Calculations on molybdenum borocarbide (Mo2BC) in Cmcm, #63 with MS2 yield an elastic stiffness constant C33 of 593 GPa, an elastic stiffness constant C44 of 179 GPa and an elastic stiffness constant C66 of 185 GPa. With HSEsol, we obtain for andradite (Ca3Fe2Si3O12) an elastic stiffness constant C33 of 297 GPa, an elastic stiffness constant C44 of 85.1 GPa and an elastic stiffness constant C66 of 85.1 GPa. In experiments on it, the C44 is 85 GPa (andradite, garnet, single crystal, 298 K, 96 mol% andradite). Calculations on lutetium nickel borocarbide (LuNi2B2C) in I4/mmm, #139 with AM05 yield an elastic stiffness constant C33 of 327 GPa, an elastic stiffness constant C44 of 59.5 GPa and an elastic stiffness constant C66 of 155 GPa. As measured, it has a C33 of 306.8 GPa (77 K, ultrasonic phase method), a C44 of 59.7 GPa (77 K, ultrasonic phase method) and a C66 of 157.1 GPa (77 K, ultrasonic phase method). Calculations on BeTe in F-43m with PBE0 yield an elastic stiffness constant C33 of 104 GPa, an elastic stiffness constant C44 of 53.4 GPa and an elastic stiffness constant C66 of 53.4 GPa. With HSEsol, we obtain for gamma-tin(IV) nitride an elastic stiffness constant C33 of 311 GPa, an elastic stiffness constant C44 of 150 GPa and an elastic stiffness constant C66 of 150 GPa. With RPBE, we obtain for AlB2-type vanadium diboride in P6/mmm, #191 an elastic stiffness constant C33 of 464 GPa, an elastic stiffness constant C44 of 213 GPa and an elastic stiffness constant C66 of 272 GPa. With B3LYP, we obtain for fcc Ir in Fm-3m an elastic stiffness constant C33 of 583 GPa. Calculations on face-centered cubic metallic lead with DFT (r2SCAN) yield an elastic stiffness constant C33 of 51.5 GPa, an elastic stiffness constant C44 of 17.2 GPa and an elastic stiffness constant C66 of 17.2 GPa. In experiments on it, the C44 is 14.9 GPa (single crystal, 298 K, adiabatic).